DFT results

1. monoclinic titanium molybdenum sulfide (TiMoS3) (P21/m): rSCAN N(E) within ~0.2 eV of EF 0.364 states/eV per atom
2. monoclinic Mg4TeSeS2 (Cm): r²SCAN mean Mg-site bond distance (CN = 4) 2.570 Å
3. orthorhombic manganese cobalt nitride (Mn2Co2N) (Cmmm), uniaxial strain ε = +1.5% along [100]: GGA-PBE N(E) within ~0.2 eV of EF 0.743 states/eV per atom, maximum site-projected spin moment 2.520 Bohr magnetons, energy relative to the unstrained structure 1.235 meV per atom, uniaxial stress (tension positive) 2.365 GPa
4. cubic WN (tungsten mononitride) (Fm-3m): GGA-PBEsol atomic volume 10 Å³/atom [experiment: WN (P-6m2): volume 10.23 Å³/atom (diffraction)]